Calculated properties

At the r2SCAN meta-GGA level, an aluminum-on-mercury substitution in CsCl-type CaHg in Pm-3m (site fraction 1/16) shows an a of 3.758 Å, a ⟨d_NN⟩ (dopant site, 8-fold coordination) of 3.265 Å and a relative variation of the volume per atom of -0.062 %.

According to DFT (PBE), AsInPd5 in P4/mmm has an a of 4.051 Å and a c of 7.083 Å. In experiments on it, a = 3.986, c = 6.981 Å (powder XRD).

According to DFT (PBE), ordered Ge1.5Si1.5N4 in C2 has an a of 9.430 Å, a unit-cell parameter b of 6.686 Å, a c of 6.620 Å, a mass per unit volume of 4.614 g/cc, an avg. NN distance r_NN of 1.773 Å and a cell angle beta (conventional cell) of 134.4 °.

According to r2SCAN meta-GGA, a nitrogen-on-carbon substitution (site 4 of 5) in germanium carbide in P3m1 (site fraction 1/20) has an a of 3.228 Å, a c of 13.20 Å, a ⟨d_NN⟩ (dopant site, 4-fold coordination) of 2.020 Å and a relative variation of the volume per atom of 0.003 %.

At the DFT (PBEsol) level, a bismuth-on-silicon substitution in GeMoSi in I4mm (site fraction 1/9) shows an a of 3.282 Å, a c of 8.134 Å, a ⟨d_NN⟩ (dopant site, 10-fold coordination) of 2.772 Å and a relative variation of the volume per atom of 3.773 %.

According to DFT (PBEsol), Y substituting for Gd in hexagonal Gd2O3 in P-3m1 (1 in 12) has an a of 3.697 Å, a c of 5.831 Å, a ⟨d_NN⟩ (dopant site, 7-fold coordination) of 2.365 Å and a relative variation of the volume per atom of -0.366 %.

At the DFT (PBE) level, a sulfur-on-nitrogen substitution (site 2 of 2) in β-tritin tetranitride (site fraction 1/16) shows an a of 9.115 Å, a c of 3.494 Å, a ⟨d_NN⟩ (dopant site, 3-fold coordination) of 2.504 Å and a relative variation of the volume per atom of 4.612 %.

At the DFT (PBEsol) level, a palladium-on-copper substitution in CuKS4Y2 in Cmcm (site fraction 1/4) shows an a of 3.891 Å, a unit-cell parameter b of 13.36 Å, a c of 13.57 Å, a ⟨d_NN⟩ (dopant site, 4-fold coordination) of 2.408 Å and a relative variation of the volume per atom of 0.447 %.

According to DFT (PBEsol), Cd substituting for Zn in Li4Zn4As3P in P-43m (1 in 8) has an a of 5.876 Å, a ⟨d_NN⟩ (dopant site, 4-fold coordination) of 2.630 Å and a relative variation of the volume per atom of 2.457 %.

At the DFT (PBEsol) level, a phosphorus-on-silicon substitution in GeSiSn in P-3m1 (x_P = 12.5%) shows an a of 4.168 Å, a c of 10.12 Å, a ⟨d_NN⟩ (dopant site, 4-fold coordination) of 2.465 Å and a relative variation of the volume per atom of -0.202 %.

According to DFT (PBEsol), a silicon-on-gallium substitution (next to 1 P and 3 Sb) in ordered GaP0.5Sb0.5 in R3m (site fraction 1/16) has an a of 4.099 Å, a c of 40.10 Å, a ⟨d_NN⟩ (dopant site, 4-fold coordination) of 2.499 Å and a relative variation of the volume per atom of 0.439 %.

According to DFT (PBE), a tantalum-on-tungsten substitution in Hf2N6Nb3W in P3m1 (site fraction 1/4) has an a of 3.012 Å, a c of 16.78 Å, a ⟨d_NN⟩ (dopant site, 6-fold coordination) of 2.203 Å and a relative variation of the volume per atom of 0.139 %.

According to DFT (PBEsol), a germanium-on-aluminum substitution in rhombohedral lanthanum aluminium oxide (site fraction 1/8) has an a of 5.352 Å, a c of 13.09 Å, a ⟨d_NN⟩ (dopant site, 6-fold coordination) of 1.880 Å and a relative variation of the volume per atom of 0.313 %.

At the r2SCAN meta-GGA level, Zn substituting for Ga (site 2 of 4) in Ga4N3P in P3m1 (1 in 16) shows an a of 3.317 Å, a c of 11.17 Å, a ⟨d_NN⟩ (dopant site, 3-fold coordination) of 2.048 Å and a relative variation of the volume per atom of -0.442 %.

According to DFT (PBEsol), Co5Ge2Ru2Si2 in P3m1 has an a of 3.941 Å, a c of 10.14 Å, a mass per unit volume of 8.496 g/cc, an avg. NN distance r_NN of 2.313 Å and a mean Co–neighbor distance (11 nearest neighbors) of 2.540 Å.

According to DFT (PBE), a niobium-on-tungsten substitution in TaW2 in Fmmm (4.17% niobium-substituted, -1.2% equibiaxial strain in (001) ∥ cubic {110}) has an a of 3.177 Å, a unit-cell parameter b of 4.519 Å, a c of 13.82 Å, a ⟨d_NN⟩ (dopant site, 14-fold coordination) of 2.968 Å and a relative variation of the volume per atom of 0.270 %.